Crystal, Space group, System, Functional, Remark, E_vac − E_VBM [eV], experimental value
CsCl-type CsH, -, "(110) slab, 10.9 Å thin film", PBE+D3(BJ), -, 2.8, -
beta-MgCl2, -, "isolated sheet, number of layers: 1", LDA, -, 8.4, -
HfSiO4, Cmmm, "(010) surface, 9.8 Å film", LDA, -, 7.1, -
Sn2S3Se, "Cm, #8", "isolated sheet, 3-layer", r2SCAN+D3(BJ)-ATM, doubtful, 6.3, -
AlSe, "C2/m, #12", "isolated sheet, number of layers: 1", LDA, -, 5.3, -
La2IrAgSb2, "R3m, #160", "(11-20) slab, 7.1 Å thin film", PBEsol, -, 3.7, -
Zn5S3Se2, "R3m, #160", "(11-20) slab, 5.8 Å thin film", PBEsol, -, 6.0, -
TaPO5, "P4/nmm, #129", "(100) slab, 16.2 Å thin film", PBEsol, -, 7.7, -
zinc-blende GaP, -, "(110) slab, 11.7 Å thin film", PBEsol, -, 5.4, ionisation energy 6.01 eV ((110) face)
CdS, -, "thin film exposing the (11-20) face, ~8 Å thick", LDA, -, 6.3, -
Ba2Si, "Fm-3m, #225", "(111) slab, 18.5 Å thin film", PBEsol, -, 2.0, -
ZnAl2P2I2, -, isolated sheet, PBE, doubtful, 5.1, -
Mo2TeS3, "Cm, #8", "isolated sheet, number of layers: 1", PBE0@PBE, doubtful, 5.5, -
CsKBr2, R-3m, "(11-20) surface, 5.0 Å film", PBE+D3(BJ), -, 5.7, -
Sb2S3, "R-3m, #166", "isolated sheet, number of layers: 1", HSE06@PBE, -, 6.1, -
InGaN2, "Cm, #8", "(010) slab, 5.0 Å thin film", PBEsol, -, 5.4, -
TiBrCl, "P4/nmm, #129", "(100) slab, 6.9 Å thin film", PBE, -, 4.1, -
InGaSeTe, Cm, "sheet, 1 layer", PBE+D3(BJ), doubtful, 5.4, -
Bi2InSbS6, "Cm, #8", "isolated sheet, number of layers: 1", PBE+D3(BJ), doubtful, 6.4, -
MgZnO2, Pmc21, "(010) surface, 11.2 Å film", PBEsol, -, 5.2, -
Ge3C, "P3m1, #156", "(11-20) slab, 8.9 Å thin film", LDA, -, 4.8, -
hexagonal LiO, -, "(11-20) slab, 7.9 Å thin film", r2SCAN, -, 4.8, -
HfSnS4, "C2/m, #12", "isolated sheet, 2-layer", LDA, -, 6.7, -
Sn5S2Se3, "R-3m, #166", "(11-20) slab, 6.3 Å thin film", PBE, -, 4.5, -